First-principles data

Calculations on Ba5Au3 (I4/mcm) with r2SCAN yield an average volume of barium atoms by Bader partitioning of 35.0 Å³ and an average volume of gold atoms by Bader partitioning of 43.5 Å³.
Calculations on Rb2Cu(CO3)2 (C2/m, No. 12) with r²SCAN+U yield a 2p-projected electron count per O site in the occupied bands of 4.8 and an occupied O 2p band centre relative to the VBM of -3.21 eV.
With r2SCAN, we obtain for Ca2Pd12Si7 (P-3, No. 147) a minimum palladium–silicon bond distance d_min of 2.43 Å and a minimum calcium–silicon bond distance d_min of 3.08 Å.
Calculations on Zr2Pd2Cu2InGa (P-4m2) with r2SCAN yield a Fermi-level DOS projected onto Zr 4d orbitals (per eV per Zr atom) of 0.74, a Fermi-level DOS projected onto Pd 4d orbitals (per eV per Pd atom) of 0.16, a Fermi-level DOS projected onto Cu 3d orbitals (per eV per Cu atom) of 0.14, a Fermi-level DOS projected onto In 5s orbitals (per eV per In atom) of 0.013, a Fermi-level DOS projected onto In 5p orbitals (per eV per In atom) of 0.22 and a Fermi-level DOS projected onto Ga 4s orbitals (per eV per Ga atom) of 0.014.
With r²SCAN+U, we obtain for MgMnV(PO4)2F2 (P1, No. 1) an elastic modulus c44 of 59.9 GPa, an elastic modulus c55 of 46.0 GPa, an elastic modulus c66 of 44.9 GPa, an elastic modulus c14 of -5.5 GPa, an elastic modulus c15 of -8.9 GPa and an elastic modulus c16 of 0.7 GPa.
With r²SCAN+rVV10, we obtain for BaTeSe4 (C2/c, No. 15) an average volume of barium atoms by Bader partitioning of 28.6 Å³, an average volume of tellurium atoms by Bader partitioning of 35.2 Å³ and an average volume of selenium atoms by Bader partitioning of 30.6 Å³.
Calculations on K3Mn2SnBr9 (P-3m1, No. 164) with r²SCAN+U+rVV10 yield an energy above the ground-state hull of 79 meV/atom, a mass density of 3.62 g/cm^3 and a spin-orbit-corrected formation energy per atom of -1.401 eV atom⁻¹.
With r2SCAN, we obtain for Ni9CuAl2 (P4/mmm, No. 123) an unscreened Drude ħω_p of 4.30 eV, a lowest principal unscreened plasma frequency of 3.72 eV, a lowest plasmon frequency of 13.12 eV, a localised surface plasmon Q factor (−ε1/ε2) for 633 nm light of 0.47, a solar absorptivity of the opaque material of 32 % and a visible light transmittance of a 10 nm film of 22 %.
With r²SCAN+rVV10, we obtain for RbK2ZnCl5 (I4/mcm, No. 140) a minimum zinc–chlorine bond distance d_min of 2.25 Å, a minimum potassium–chlorine bond distance d_min of 3.08 Å and a minimum rubidium–chlorine bond distance d_min of 3.47 Å.
Calculations on CsCdBr3 (P63/mmc) with HSE06 yield a theoretical energy band gap of 4.12 eV. As measured, it has an optical gap of 4.1 eV (experimental value quoted from earlier work).
With r2SCAN, we obtain for Ti3Nb2Rh2 (I4/mmm) a K0 of 179 GPa.
Calculations on Rb3NaF4 (I4/mmm) with HSE06 yield a theoretical energy band gap of 7.46 eV.
Calculations on LaPdCuSb2 (P4/nmm, No. 129) with HSE06 yield a theoretical electronic band gap Eg with SOC included of 0.00 eV.
With r²SCAN+rVV10 shifted to the HSE06 gap, we obtain for C8H10CuN8O6 (P-1, No. 2) a long-wavelength limit of the optical refractive index n∞ of 1.75, an electronic part of the relative permittivity (εel) of 3.06, a refractive index at 589 nm of 1.79, a zero-frequency electronic birefringence Δn(0) of 0.251, a birefringence Δn at 589 nm of 0.267 and a reciprocal dispersive power of 24.
With r2SCAN, we obtain for ordered Sr0.5Ca0.5ZnGa (P-3m1, No. 164) an elastic modulus c11 of 128 GPa, an elastic modulus c12 of 22.5 GPa, an elastic modulus c13 of 20.4 GPa, an elastic modulus c33 of 71.8 GPa, an elastic modulus c44 of 29.8 GPa and an elastic modulus c14 of 0.3 GPa.
Calculations on MgZrRh (Pnma) with r2SCAN yield a density of states at the Fermi level of 0.59 per eV per atom.